Computed values

monoclinic ZrHfO<sub>4</sub> (space group P2<sub>1</sub>/m, no. 11), +2.4% biaxial strain in the (010) plane by PET-OMat-S (machine-learned potential) -> cell volume per atom 11.7 A^3/atom
rhombohedral Co<sub>3</sub>Ta (space group R-3m, no. 166), -1.2% biaxial strain in the (0001) plane by EAM (force field) -> cell volume per atom 12.1 A^3/atom; vs expt.: unstrained Co3Ta (R-3m): volume = 12.21 Å³/atom (diffraction)